DFT results

crystal & space group & method & remark & result & experiment \\
\hline
orthorhombic Ni₃La₄O₁₀ & Cmce & r²SCANh & - & spin moment at the Ni site 1.41 μ_B & - \\
inverse spinel Fe₂NiO₄ & Imma & PBE+D3 & D3 may have made this false & spin moment at the Ni site 1.38 μ_B; spin moment at the Fe site 3.50 μ_B & Fe2NiO4 (Fd-3m): ordered moment 2.22 μB (for Ni, octahedral site, neutron diffraction); Fe2NiO4 (inverse spinel, Fd-3m): ordered moment 4.73 μB (for Fe, octahedral B site, neutron diffraction) \\
O'3-NiNaO₂ & C2/m & B3LYP & - & spin moment at the Ni site 0.84 μ_B & ordered moment 1 μB (monoclinic Jahn-Teller distorted layered structure, powder, for Ni, neutron diffraction) \\
CuAl2-type NiZr₂ & - & r²SCAN+D4 & - & spin moment at the Ni site 0.00 μ_B & - \\
Ni₁₃Nd₃B₂ & P6/mmm & optB88-vdW & 4f moments left out & spin moment at the Ni site 0.24 μ_B & - \\
1T-NiTe₂ & - & DFT-PBE & - & spin moment at the Ni site 0.00 μ_B & - \\
LaNi12B6 & Cmc21 & HSE06+D3 & - & spin moment at the Ni site 0.50 μ_B & - \\
penroseite (NiSe₂) & - & AM05 & - & spin moment at the Ni site 0.00 μ_B & - \\
InMnNi₂ & Fm3̄m & DFT-r2SCAN & - & spin moment at the Ni site 0.53 μ_B; spin moment at the Mn site 3.85 μ_B & ordered moment 0.2 μB (for Ni, 50 K, neutron powder diffraction), ordered moment 3.7 μB (for Mn, 15 K, XMCD) \\
Ni₂SiO₄ spinel & - & rev-vdW-DF2 & - & spin moment at the Ni site 1.54 μ_B & Ni2SiO4 (Pnma): ordered moment 2.03 μB (for Ni, 2 K, neutron powder diffraction) \\
γ′-AlNi₃ & Pm3̄m & DFT-r2SCAN & - & spin moment at the Ni site 0.36 μ_B & ordered moment 0.075 μB (cubic Cu3Au type (L1_2), for Ni, magnetisation) \\
austenitic GaMnNi₂ & - & r²SCAN+D3 & - & spin moment at the Ni site 0.55 μ_B; spin moment at the Mn site 3.62 μ_B & ordered moment 0.24 μB (L2_1, for Ni, extrapolated to 0 K by fit, polarised neutron scattering), ordered moment 3.84 μB (L2_1 austenite, for Mn, neutron diffraction) \\
β′-AlTiNi₂ & - & BLYP & - & spin moment at the Ni site 0.00 μ_B & - \\
NiCO3 & R-3c & DFT-PBEsol & - & spin moment at the Ni site 1.51 μ_B & ordered moment 1.9 μB (for Ni, at 4.5 K, by neutron diffraction, on a powder) \\
rutile-type NiF₂ & - & OFR2 & - & spin moment at the Ni site 1.64 μ_B & ordered moment 2 μB (tetragonal, for Ni, 23 K) \\
spinel Ni₃S₄ & - & MS2 & - & spin moment at the Ni site 0.93 μ_B & - \\